RuIn3 (P42/mnm), +1.2% biaxial strain in the (110) plane by PBEsol => volume 22 Å³/atom
Sr2ZrO4 (#55) by PBEsol => volume 15 Å³/atom
ZnAg3 (#221) by LDA => volume 15 Å³/atom
Ga5Al2P3Sb4 (R3m), +3% biaxial strain in the (0001) plane by r2SCAN => volume 26 Å³/atom
RbGeSbBr6 (P312), +2% uniaxial strain along [0001] by MS-B86bl => volume 43 Å³/atom
Fe3Cu (#139) by MACE-MPA-0 (machine-learned potential) => volume 12 Å³/atom
YNi4In (#216) by HSE06 => volume 14 Å³/atom
AlHf4N4 (#87), at 8 GPa by HSE06 => volume 12 Å³/atom
Al3BP3Sb (#38) by PET-MAD-S 1.6 (machine-learned potential) => volume 20 Å³/atom
Nb3WO8 (#221), +2.4% uniaxial strain along [111] by LDA => volume 10 Å³/atom
PtAu (#123), 3 + 3 superlattice by PBEsol => volume 16 Å³/atom
Ti4Ni4In2SbAs (I-4) by r²SCAN+rVV10 => volume 16 Å³/atom
Au3Ag2 (#12), at 4 GPa by r2SCAN => volume 17 Å³/atom
CuPtCd4 (#123) by HISS => volume 21 Å³/atom
K4H3F (#139) by PBEsol => volume 21 Å³/atom
Ga2SeS3 (#1) by r2SCAN => volume 23 Å³/atom
Ag2CuAl4 (P4/mmm) by PET-MAD-S 1.6 (machine-learned potential) => volume 16 Å³/atom
CaSb2S3O (#8) by HSE06 => volume 25 Å³/atom
BeInAlSe4 (#82) by PET-OMAD-S (machine-learned potential) => volume 24 Å³/atom
ZrZnIn2 (#123) by OFR2 => volume 20 Å³/atom
Sc2MnCo2Sn (#164) by r2SCAN => volume 16 Å³/atom
WC-type ZrSe (P-6m2) by r2SCAN => volume 20 Å³/atom
SnZrSiGeO7 (#1) by r2SCAN => volume 13 Å³/atom
Ti2Al3 (#12) by HISS => volume 16 Å³/atom
LiNbO3-type ZnSnO3 (R3c), +1.5% uniaxial strain along [1-100] by r2SCAN => volume 11 Å³/atom
GaSc4InN6 (#156) by r2SCAN => volume 11 Å³/atom
FePdPt2 (#123), +1.5% uniaxial strain along [110] by EAM (force field) => volume 14 Å³/atom
LaAuTe2 (#12) by PBEsol => volume 32 Å³/atom
MoO2I2 (#15), at 2 GPa by vdW-DF-cx => volume 23 Å³/atom
barium aluminum niobate (Ba2AlNbO6) (#225) by HSEsol => volume 12 Å³/atom
ThCr2Si2-type LaNi2As2, -0.75% biaxial strain in the (001) plane by r2SCAN => volume 17 Å³/atom
AIS (AgInS2) (#115) by r²SCAN+SOC => volume 25 Å³/atom [measured: AgInS2 (R-3m): volume = 19.76 Å³/atom (diffraction)]